Calculated properties

Calculations on trigonal MgP2H8 [P-3m1] with LDA (remark: doubtful: it relaxed to a cell whose proportions differ from the given one's by over 8%) yield a formation energy of 0.26 eV/atom.
With PET-OMAD-S (machine-learned potential), we obtain for tetragonal Al3Ga2In2As7 [I-4m2] a bulk modulus of 62 GPa.
With optB88-vdW, we obtain for an atomically thin sheet of PbSe an ionization energy of 4.70 eV.
Calculations on an atomically thin sheet of Ti2Hf2S4TeSe3 (uniaxial strain εxx = -0.75%, x ∥ shortest lattice vector) with LDA yield a calculated band gap of 0.00 eV.
With SevenNet-0 (machine-learned potential), we obtain for trigonal Ni3CuFe8 [P-3m1] (remark: without LO-TO splitting) a highest zone-center phonon frequency of 293 cm-1.
Calculations on monoclinic GaInCu2O4 [C2/m] with r²SCAN yield a mean electron effective mass of 0.48 m_e.
With PBEsol, we obtain for EuHfP2 [R-3m] (at 1.5 GPa) a volume of 20.0 Å³/atom.
With PBE+D3(BJ), we obtain for WMoSe4 [C2/m] (-4.5% uniaxial strain along [010]) a longest distance from Se to its first shell of neighbours of 2.544 Å and a mean transverse strain of 0.749 %.
Calculations on CrB-type CaSi with PET-OMat-S (machine-learned potential) yield a lowest optical phonon at the zone centre (negative if imaginary) of 148.5 cm⁻¹.
With LDA, we obtain for orthorhombic FeTeO4 [Cmmm] (remark: not the ground state) a net magnetic moment of 0.69 μB/atom.
With LDA, we obtain for cubic V3O4 [Fd-3m] (+2.4% biaxial strain parallel to (001)) a density of states within about 0.4 eV of the Fermi level of 1.019 states/eV per atom, a spin polarisation near the Fermi level of 31.61 % and a largest spin moment on one atom of 1.472 μB.
Calculations on an atomically thin sheet of SnZrHfS6 (biaxially strained in plane by +2.4%) with r²SCAN yield an electron affinity of 6.03 eV.
With PW91, we obtain for Li2CuAs [Fm-3m] (remark: without LO-TO splitting) a highest zone-center phonon frequency of 371 cm-1.
With PW91, we obtain for tetragonal Ti3LaBa2O8 [P4/mmm] a density of states within about 0.4 eV of the Fermi level of 0.337 states/eV per atom.
With revPBE, we obtain for trigonal Mg6S5Te [P3m1] a hole mass (harmonic mean over directions) of 0.489 m_e.
With HSE06@PBE, we obtain for monoclinic ordered Ge0.75Si0.25O2 [P2/m] a calculated band gap of 4.24 eV.
With PET-OMat-S (machine-learned potential), we obtain for monoclinic PbSn3Ge4Si4 [Cm] ([010] axis strained uniaxially by -0.5%) a volume of 26.7 Å³/atom.
With optB88-vdW, we obtain for tetragonal WTaN2 [P4/mmm] a volume of 10.6 Å³/atom.
Calculations on CuPt-type In0.5Ga0.5As with SevenNet-0+D3(BJ) (machine-learned potential) yield a formation energy of -0.22 eV/atom.
With PBEsol, we obtain for orthorhombic Zr2HfSn3O9 [Cmmm] a density of 6.753 g/cm³, a mean distance to the nearest neighbour of 2.124 Å, a lattice constant a of 5.820 Å, a lattice constant b of 17.93 Å, a lattice constant c of 4.058 Å and a mean distance from the Sn site to its first shell of neighbours of 2.830 Å.
Experiment gives In0.5Ga0.5P (alloy, F-43m) a band gap of 1.9 eV (295 K). With PBE0, we obtain for trigonal ordered In0.5Ga0.5P [P3m1] a calculated band gap of 2.16 eV.
With PET-OMat-S (machine-learned potential), we obtain for trigonal Mo7NbN8 [P3m1] a lowest optical phonon at the zone centre (negative if imaginary) of -68.97 cm⁻¹.
Calculations on tetragonal InPS4 [I-4] ([100] axis strained uniaxially by +3%) with GLLB-SC yield a mean electron effective mass of 0.50 m_e.
Calculations on HfTiSbP [P3m1] (P3m1 order with 25% unlike pairs) with PBE yield a density of 8.095 g/cm³, a mean distance to the nearest neighbour of 2.592 Å, a lattice constant a of 3.729 Å and a lattice constant c of 25.83 Å.
Calculations on tetragonal ZnHg4SeTe4 [I-4] with rev-vdW-DF2 (remark: doubtful: it includes the strain energy of another functional's geometry) yield a formation energy of -0.15 eV/atom.
With PBEsol, we obtain for orthorhombic NiPt2Co [Cmmm] a formation energy of -0.08 eV/atom.
Calculations on ZrWC2 [P-6m2] (+2.4% uniaxial strain along [1-100]) with PW91 yield a density of states within about 0.2 eV of the Fermi level of 0.638 states/eV per atom and a mean Fermi velocity of 3.033 10⁵ m/s.
Calculations on trigonal SnWS4 [P-3m1] with PBE+D3(BJ) (remark: without LO-TO splitting) yield a highest zone-center phonon frequency of 406 cm-1.
With HSE06, we obtain for tetragonal ordered MgS0.4Se0.6 [I-4m2] a calculated band gap of 3.70 eV.
Calculations on trigonal ZnCdSeTe [P3m1] (+0.5% biaxial strain parallel to (0001)) with PBEsol yield a volume of 28.3 Å³/atom.
With PBEsol, we obtain for tetragonal Zn2KRbF6 [P4/mmm] a mean electron effective mass of 0.43 m_e.
With PET-OMat-S+D3(BJ) (machine-learned potential), we obtain for tetragonal ordered In0.5Al0.5P [P-4m2] ([001] axis strained uniaxially by +1.6%) an energy relative to the unstrained cell of 1.175 meV/atom and a uniaxial stress, positive in tension of 1.068 GPa.